Simulation summary

orthorhombic Tm3B5O12 in No. 53 / DFT-PBEsol / formation energy: -3.07 eV per atom
monoclinic SnCaI4 in No. 12 / DFT-HSE06 / formation energy: -1.18 eV per atom
monoclinic Zr5BaO11 in No. 14 / r²SCANh / formation energy: -3.64 eV per atom
orthorhombic AlGaMn in No. 38 / DFT-r2SCAN / formation energy: -0.17 eV per atom
orthorhombic Gd3Si2O8Br in No. 46 / DFT-r2SCAN / formation energy: -3.39 eV per atom
orthorhombic CuFe2Ge2 in No. 51 / DFT-r2SCAN / formation energy: 0.01 eV per atom
orthorhombic CdHg2Se2S in No. 36 / r²SCAN+rVV10 / formation energy: -0.39 eV per atom
monoclinic Sc5SiSe5 in No. 12 / DFT-r2SCAN / formation energy: -1.75 eV per atom
orthorhombic PbIn3Cs in No. 63 / DFT-r2SCAN / formation energy: -0.23 eV per atom
cubic Ga8As7P in No. 216 / DFT-HSE06 / formation energy: -0.46 eV per atom
monoclinic BiCa2F in No. 14 / DFT-HSE06 / formation energy: -2.14 eV per atom
tetragonal CuNi6Ti in No. 123 / DFT-r2SCAN / formation energy: -0.19 eV per atom
trigonal Bi2Sr5Te2S6 in No. 164 / DFT-r2SCAN / formation energy: -1.75 eV per atom
tetragonal CoTi4Sb2 in No. 140 / r²SCAN+rVV10 / formation energy: -0.51 eV per atom
cubic Hg4TeSe3 in No. 215 / r²SCAN+rVV10 / formation energy: -0.20 eV per atom
tetragonal Ni13Ti3 in No. 123 / DFT-PBEsol / formation energy: -0.36 eV per atom
orthorhombic Rh2Mn2MgO8 in No. 44 / r²SCAN+U / formation energy: -1.70 eV per atom
tetragonal CdHgMg14O16 in No. 123 / DFT-HSE06 / formation energy: -2.44 eV per atom
BeSiP2 in I-42d / r²SCAN+rVV10 / formation energy: -0.45 eV per atom
MgHg3Te4 in P-43m / HSEsol / formation energy: -0.45 eV per atom
TiOF in Pmmn / rev-vdW-DF2 / formation energy: -3.18 eV per atom
YCrO4F in C2/m / r²SCAN+U / formation energy: -2.81 eV per atom
orthorhombic Ti3Zr2Pb5O15 in No. 25 / r²SCANh / formation energy: -2.60 eV per atom
Sr2Rh3Sn in R-3m / DFT-r2SCAN / formation energy: -0.50 eV per atom
Cu2GaSn in Fm-3m / DFT-r2SCAN / formation energy: 0.24 eV per atom
Hf2NbSi2 in P4/mbm / DFT-r2SCAN / formation energy: -0.86 eV per atom
epsilon-Ag2V4O11 in C2/m / r²SCAN+rVV10 / formation energy: -2.15 eV per atom
hexagonal Ga2Ca in No. 194 / r²SCAN+rVV10 / formation energy: -0.61 eV per atom [lab value: formation enthalpy = -116 kJ/mol, or -0.402 eV per atom (give or take 0.05, at 298 K, by liquid-gallium solution calorimetry)]
orthorhombic Au2Sc7Te2 in No. 44 / DFT-HSE06 / formation energy: -0.83 eV per atom
tetragonal Ga2MnCr3 in No. 99, no spin / DFT-r2SCAN / formation energy: 0.14 eV per atom
trigonal MgBaO2 in No. 152 / DFT-HSE06 / formation energy: -2.63 eV per atom
tetragonal SnBe2SiAs4 in No. 82 / DFT-r2SCAN / formation energy: -0.26 eV per atom